Simulation summary

crystal; symmetry; system; theory; remark; result; experiment
C8H32N4O16P4; I-4; at 2 GPa; r2SCAN+D3(BJ); -; lowest optical phonon at the zone centre (negative if imaginary) 55.77 cm⁻¹; -
Fe3Mg2Ge; R-3m; -; PET-OMat-S (machine-learned potential); -; bulk modulus 97 GPa; -
LiPtNiGa; F-43m; -; DFT (LDA); -; lowest optical phonon at the zone centre (negative if imaginary) 156.8 cm⁻¹; -
C3H20N4S10; Fmm2; at 1 GPa; MACE-MPA-0+D3(BJ) (machine-learned potential); -; volume 12.5 Å³/atom; -
Al4SSe5; C2/m; -; DFT (PBEsol); -; formation energy -0.77 eV/atom; -
Al5ZnSc6; Cmmm; -; DFT (r2SCAN); -; formation energy -0.48 eV/atom; -
AlSc3Cd2O8; R-3m; -; hybrid DFT (HSE06); -; calculated smallest direct gap 4.079 eV; -
Ce2PdIn8; P4/mmm; +3% uniaxial strain along [100]; DFT (PBEsol); -; "largest spin moment on one atom 0.533 μB; energy relative to the unstrained cell 6.451 meV/atom; uniaxial stress, positive in tension 2.965 GPa"; -
Cd3Hg2S3Te2; I-4m2; +2.4% uniaxial strain along [001]; Stillinger-Weber (force field); -; volume 28.3 Å³/atom; -
Ta2W4Mo; R-3m; -; PET-OMat-S (machine-learned potential); -; "shear modulus (Hill average) 105.8 GPa; Young's modulus (Hill average) 279.5 GPa; elastic constant C11 397.9 GPa; elastic constant C12 189.5 GPa; elastic constant C13 197.0 GPa; elastic constant C33 382.8 GPa"; -
Ga2NiRh4Cr; P4/mmm; -; DFT (PBEsol); -; volume 13.0 Å³/atom; -
InTi4P3; P6_3/mmc; -; MACE-MPA-0 (machine-learned potential); -; lowest optical phonon at the zone centre (negative if imaginary) 52.60 cm⁻¹; -
GaIn5Se6; Cm; +2% isotropic strain within the (001) plane; N12-SX; -; calculated band gap 0.89 eV; -
Fe3CoN4; P-43m; +1.5% biaxial strain in the (001) plane; hybrid DFT (HSE06); -; density of states within about 0.2 eV of the Fermi level 0.221 states/eV per atom; -
AuScSr2S6; Fm-3m; -; PET-OMat-S (machine-learned potential); without LO-TO splitting; highest zone-center phonon frequency 388 cm-1; -
PbRh2Cr; I4/mmm; +2% isotropic strain within the (001) plane; DFT (r2SCAN); -; net magnetic moment 0.00 μB/atom; -
pseudocubic Si3P4; P-43m; -; DFT (r2SCAN); -; "density 2.643 g/cm³; mean distance to the nearest neighbour 2.271 Å; lattice constant a 5.076 Å; mean distance from the P site to its 3 nearest neighbours 2.271 Å"; Si3P4 (P-43m): a = 5.04 Å (nanostructure, powder X-ray diffraction)
TlNiAlF6; P312; +3.6% biaxial strain in the (0001) plane; DFT (PBEsol); -; net magnetic moment 0.22 μB/atom; -
NbMn2CoO6; P1; -; TM; doubtful: it includes the strain energy of another functional's geometry; formation energy -1.86 eV/atom; -
PtPd3Ni4; Cm; spins ferromagnetic; DFT (PBEsol); -; formation energy 0.02 eV/atom; -
thortveitite-type manganese pyrovanadate; -; -; hybrid DFT (HSE06); -; lowest optical phonon at the zone centre (negative if imaginary) 95.65 cm⁻¹; -
CuNCO; Cm; -; r2SCAN+rVV10; doubtful; hole mass (harmonic mean over directions) 3.534 m_e; -
AgAu2Sb; P4/mmm; -; PBEsol+D3(BJ); -; volume 20.3 Å³/atom; -
rhombohedral graphite (C); R-3m; +0.75% uniaxial strain along [11-20]; optB88-vdW; -; volume 8.8 Å³/atom; unstrained C (R-3m): volume 8.74 Å³/atom (diffraction)
Ni4FeV; Cmmm; -; DFT (LDA); doubtful: it includes the strain energy of another functional's geometry; formation energy -0.17 eV/atom; -
FeTe (iron(II) telluride); P6_3/mmc; -; DFT (PBEsol); -; net magnetic moment 0.72 μB/atom; -
CrZrGe; I4/mmm; -; DFT (r2SCAN); "not the ground state; doubtful"; formation energy -0.43 eV/atom; -
Sr3BaO8; Fmmm; -2% strain applied along the [001] axis; hybrid DFT (HSE06); -; "longest distance from Sr to its first shell of neighbours 2.627 Å; mean transverse strain 0.486 %"; -
ZnAg2SiS4; I-4; -4.5% isotropic strain within the (001) plane; hybrid DFT (HSE06); -; volume 20.4 Å³/atom; -
CdSrBaP2; Cmc2_1; -; SevenNet-l3i5 (machine-learned potential); -; "shear modulus (Hill average) 20.72 GPa; Young's modulus (Hill average) 53.11 GPa; Poisson's ratio (Hill average) 0.282; longitudinal speed of sound in a polycrystal 3.869 km/s; transverse speed of sound in a polycrystal 2.134 km/s; elastic Debye temperature 230.1 K"; -
Al5PAs3Sb; Imm2; -; hybrid DFT (HSE06); doubtful; hole mass (harmonic mean over directions) 0.290 m_e; -
MoTi3HfTe10; P3m1; -; MS-B86bl; -; density of states within about 0.4 eV of the Fermi level 0.500 states/eV per atom; -